DFT results

| formula | symmetry | case | theory | remark | V/N [Å3/atom] | measured |
|---|---|---|---|---|---|---|
| NbI5 | #2 | at 6 GPa | rev-vdW-DF2 | - | 31 | - |
| Li6UO6 | #148 | - | PET-MAD-S 1.6 (machine-learned potential) | - | 11 | Li6UO6 (R-3m): volume 11.35 Å³/atom (diffraction) |
| Ga5P2AsSb2 | I-4m2 | -2% biaxial strain in the (001) plane | PET-MAD-S 1.6 (machine-learned potential) | - | 23 | - |
| Nb3Ru5Co4 | #47 | - | r²SCAN | - | 13 | - |
| ZnPbHg6Te8 | #6 | - | PET-OMAD-S (machine-learned potential) | - | 35 | - |
| Cs2CeBr6 | P-3m1 | - | PBEsol+D3(BJ) | - | 34 | - |
| C16H48Ge4Al2P2 | #2 | - | r2SCAN+D3(BJ) | - | 10 | - |
| Mg7Sn | #225 | +2% biaxial strain in the (001) plane | PBEsol | - | 23 | - |
| He | #225 | at 4.5 GPa | rVV10 | doubtful: two programs disagree under rVV10 | 8 | - |
| In2Ga2Se3Te3 | #10 | - | r2SCAN+D3(BJ) | - | 27 | - |
| KZn4P3 | R-3m | - | PBEsol+D3(BJ) | - | 19 | volume 20.19 Å³/atom (200 K, diffraction) |
| Al5Ga3P4As4 | #1 | -1.5% uniaxial strain along [100] | PBEsol | - | 17 | - |
| Mo3ReS6Te2 | #44 | +1.5% biaxial strain in the (010) plane | rev-vdW-DF2 | - | 20 | - |
| TaTi | #129 | +3% biaxial strain in the (100) plane | BEEF-vdW | - | 18 | - |
| Ga5N4P | #160 | - | PET-MAD-S 1.6 (machine-learned potential) | - | 13 | - |
| Rb2LiMnH6 | #164 | - | PBEsol | - | 14 | - |